With PET-OMat-S (machine-learned potential), we obtain for Cd3Ta [#221] (-0.5% biaxial strain in the (001) plane) a volume of 20 Å3/atom.

In the lab, NiZr2 (I4/mcm) shows a volume of 18.47 Å³/atom (diffraction). With PET-OMAD-S (machine-learned potential), we obtain for C16 NiZr2 a volume of 18 Å3/atom.

In experiments on GaP (F-43m), the bulk modulus is 89 GPa (cubic). With PBE+D3, we obtain for zinc-blende GaP [F-43m] a compression modulus of 82 GPa.

Calculations on InSc2YN4 [#139] (+2.25% shear strain between [110] and [001]) with r2SCAN+rVV10 (remark: doubtful) yield a harmonic mean of the directional hole effective masses of 0.531 m₀.

With DFT-LDA, we obtain for a freestanding sheet of MoS2 a conduction band minimum below the vacuum level of 4.3 eV.

Calculations on L10 NiPt (at 16 GPa) with AM05 yield a volume of 12 Å3/atom.

Experimentally, Cu (Fm-3m) has a shear modulus of 48.3 GPa (293 K, isotropic aggregate), a Young's modulus of 123 GPa (fcc), a C11 of 171 GPa (single crystal, 298 K) and a C12 of 121 GPa (single crystal, 300 K). Calculations on Cu with GGA-PBEsol yield an electronic density of states near the Fermi level (within about 0.2 eV) of 0.296 states/eV per atom, a Fermi-surface average of v_F of 10.98 10⁵ m/s, an arithmetic mean of the Voigt and Reuss shear moduli of 58.90 GPa, a Young's modulus E in the Hill approximation of 158.0 GPa, an elastic stiffness c11 of 205.9 GPa and an elastic stiffness c12 of 145.9 GPa.

Calculations on Zn3Ge2 [#127] (at 4 GPa) with GGA-PBE yield a cell parameter a of 6.684 angstrom, a lattice parameter c of 3.838 angstrom, a D_calc of 6.613 g/cc, a mean nearest-neighbor separation of 2.606 angstrom, a shortest Zn nearest-neighbour distance of 2.596 angstrom and a longest Zn bond length in the first coordination shell of 2.826 angstrom.

With SCAN, we obtain for AlGaInP3 [#156] (P3m1 order with 0% unlike pairs) (remark: doubtful: it includes the strain energy of another functional's geometry) an energy relative to the P3m1 ordering with 33% unlike pairs of -0.763 meV/atom.

Calculations on MgMn4S6 [R-3] with PET-OMat-S (machine-learned potential) yield a volume of 18 Å3/atom.

With optB88-vdW, we obtain for Ti2LaNaO6 [#121] (remark: doubtful) a m_e* of 0.72 m₀.

With PBE0, we obtain for TiSiO4 [#65] (+2% uniaxial strain along [001]) a computed minimum direct band gap of 3.351 eV.

With GGA-PBE, we obtain for VHf2 [#164] (at 1 GPa) a cell parameter a of 3.141 angstrom, a lattice parameter c of 13.80 angstrom, a D_calc of 11.48 g/cc and a mean nearest-neighbor separation of 2.804 angstrom.

With GGA-PBEsol, we obtain for WMo7 [#229] a cell parameter a of 6.268 angstrom, a D_calc of 11.54 g/cc, a mean nearest-neighbor separation of 2.714 angstrom, a shortest Mo nearest-neighbour distance of 2.714 angstrom and a longest Mo bond length in the first coordination shell of 2.714 angstrom.

Calculations on Co2MoTi3 [#42] (+2% uniaxial strain along [100]) with SevenNet-0 (machine-learned potential) yield a volume of 15 Å3/atom.

With r2SCAN+rVV10, we obtain for AlIn2Sc2N5 [#160] a m_e* of 0.45 m₀.

Calculations on Ca3GeS [#74] with HSE06@PBE yield a computed minimum direct band gap of 1.204 eV.

When HfO2 (P21/c) is measured, the volume is 11.53 Å³/atom (diffraction). Calculations on m-HfO2 with MACE-MPA-0+D3(BJ) (machine-learned potential) yield a volume of 12 Å3/atom.

With rev-vdW-DF2, we obtain for Al8Te2Se3S3 [#8] (-2.25% biaxial strain in the (100) plane) a harmonic mean of the directional hole effective masses of 0.355 m₀, a strain energy of 9.040 meV/atom and a mean in-plane stress σ_∥ (positive = tensile) of -2.595 GPa.

With r2SCAN+D3(BJ), we obtain for ZnCdMgS3 [#156] a m_e* of 0.21 m₀.

With GGA-PBE, we obtain for CrAlCSi [#160] (at 6 GPa) a net magnetization of 0.1 μ_B/atom.

Calculations on PtNiAl3 [P3m1] (-1.6% uniaxial strain along [1-100]) with GGA-PBE yield a cell parameter a of 4.102 angstrom, a lattice parameter c of 5.101 angstrom, a D_calc of 7.397 g/cc, a mean nearest-neighbor separation of 2.481 angstrom, a shortest Al nearest-neighbour distance of 2.450 angstrom and a longest Al bond length in the first coordination shell of 3.105 angstrom.

With r²SCAN, we obtain for Ti2WHfO8 [#65] a cell parameter a of 6.607 angstrom, a cell length b of 6.670 angstrom, a lattice parameter c of 6.099 angstrom, a D_calc of 7.241 g/cc and a mean nearest-neighbor separation of 1.982 angstrom.

Calculations on Al3YO6 [#12] (-0.75% biaxial strain in the (001) plane) with GGA-PBE yield a strain energy of 1.511 meV/atom and a mean in-plane stress σ_∥ (positive = tensile) of -2.516 GPa.

With PBE+U, we obtain for Na2LiVO3 [Pnnm] a cell parameter a of 9.176 angstrom, a cell length b of 9.220 angstrom and a lattice parameter c of 4.479 angstrom.

Calculations on AlInAsSb [#6] (+0.75% uniaxial strain along [100]) with SCAN yield a computed bandgap of 0.0 eV.

Calculations on ZnIn2GeO6 [R-3] with GGA-PBE yield a formation energy from the elements of -1.5 eV/atom.

With GGA-PBEsol, we obtain for ZnMg3O4 [#47] (-3% uniaxial strain along [100]) a static ε_r of 12.

Calculations on Ni2Sr3As4 [#15] with GGA-PBE yield a volume of 25 Å3/atom.

Calculations on Sn2GeSiO8 [#65] (+2.4% uniaxial strain along [001], other dimensions held) with HSE06@PBE yield a computed bandgap of 2.9 eV.

When NbN (Fm-3m) is measured, the volume is 10.52 Å³/atom (diffraction). Calculations on NbN [#109] with SevenNet-l3i5 (machine-learned potential) yield a volume of 11 Å3/atom.

Calculations on TiN (+1% biaxial strain in the (110) plane) with GFN1-xTB (tight binding) yield a strain energy of 2.445 meV/atom and a mean in-plane stress σ_∥ (positive = tensile) of 3.856 GPa.